Simulation summary

Calculations on Hg3AsS4Cl in P63mc (on the r2SCAN structure) with an optimally tuned hybrid with spin-orbit coupling yield a calculated minimum direct band gap of 3.03 eV.
Calculations on BGO (BGO) (based on the r2SCAN crystal structure) with DD-RSH-CAM with spin-orbit coupling yield a calculated minimum direct band gap of 5.69 eV. In the lab, it shows a band gap of 4.1 eV (eulytite, 298 K, approximate).
Calculations on triclinic K₂Au₂SnS₄ (potassium gold tin sulfide) in P-1 (r2SCAN+rVV10 optimized structure) with G0W0 from r²SCAN yield a calculated minimum direct band gap of 3.46 eV.
Calculations on argyrodite-type Ag₇AsS₆ with MS2 yield a calculated minimum direct band gap of 0.94 eV.
Calculations on Na2ZnGe2S6 in Cc with r²SCANh yield a calculated minimum direct band gap of 3.50 eV. Measurements on it find a band gap of 3.25 eV.
With r²SCAN+rVV10, we obtain for orthorhombic BaYb₂CuO₅ (barium ytterbium copper oxide) in Pnma a calculated minimum direct band gap of 0.32 eV.
With an optimally tuned hybrid with spin-orbit coupling, we obtain for BaHgSe2 in Pmc21 (on the r2SCAN+rVV10 structure) a calculated minimum direct band gap of 1.90 eV. Measurements on it find a band gap of 1.56 eV (optical diffuse reflectance spectroscopy).
Calculations on monoclinic antimony telluride iodide (SbTeI) in C2/m with r²SCAN0 yield a calculated minimum direct band gap of 2.44 eV.
Calculations on livingstonite (HgSb₄S₈) with PBE0 yield a calculated minimum direct band gap of 3.20 eV.
With r²SCANh, we obtain for fluorite thorium oxide a calculated minimum direct band gap of 5.91 eV. When ThO2 (Fm-3m) is measured, the band gap is 5.75 eV.
Calculations on α-FeP4 in P21/c with r²SCAN+rVV10 yield a calculated minimum direct band gap of 1.26 eV. Measurements on it find a band gap of 0.32 eV (monoclinic, 300 K, thermal gap, twice the resistivity activation energy, resistivity vs temperature).
With r²SCANh, we obtain for Ca3WO6 in P21/c a calculated minimum direct band gap of 4.73 eV.
With HSE06+D3, we obtain for olivine-type cadmium orthogermanate in Pnma a calculated minimum direct band gap of 2.90 eV.
With PBE+D3, we obtain for Cr2(SO4)3 in R-3 (remark: D3 may have made this false) a calculated minimum direct band gap of 1.85 eV.
With HSE06, we obtain for NaCl-type strontium monoselenide a calculated minimum direct band gap of 3.73 eV. In experiments on SrSe (Fm-3m), the smallest direct gap is 4.47 eV (single crystal, optical spectra).
With r²SCAN0, we obtain for monoclinic Rb₄GeP₄S₁₂ in C2/c (r2SCAN+rVV10 optimized structure) a calculated minimum direct band gap of 4.12 eV.
With optB88-vdW, we obtain for alunite (KAl₃S₂O₁₄H₆) a calculated minimum direct band gap of 6.14 eV.
Calculations on NaCeP2Se6 in P21/c (on the r2SCAN+rVV10 structure) with PBEsol-1/2 yield a calculated minimum direct band gap of 0.14 eV.
Calculations on barite-type potassium chlorate(VII) with r²SCAN+rVV10 yield a calculated minimum direct band gap of 6.83 eV. Experiment gives it a band gap of 6.0 eV (approximate value).
With B3LYP, we obtain for SrB4O7 in Pmn21 a calculated minimum direct band gap of 9.75 eV.
Calculations on stibnite-type bismuth trisulfide with BEEF-vdW yield a calculated minimum direct band gap of 1.49 eV. As measured, Bi2S3 (Pnma) has a smallest direct gap of 1.7 eV (electrodeposited film).
With r²SCANh, we obtain for La2Ti2O7 in P21 a calculated minimum direct band gap of 4.24 eV. Measurements on it find an optical gap of 4.0 eV.
Calculations on LiEuPSe4 in Ama2 (on the r2SCAN+rVV10 structure) with r²SCAN0 yield a calculated minimum direct band gap of 2.36 eV. In the lab, it shows an optical gap of 2.0 eV (at an unstated temperature).
With B3LYP, we obtain for Tl3CuNb2Se12 in P21/c (on the r2SCAN+rVV10 structure) (remark: it relaxed far from the starting structure) a calculated minimum direct band gap of 2.10 eV.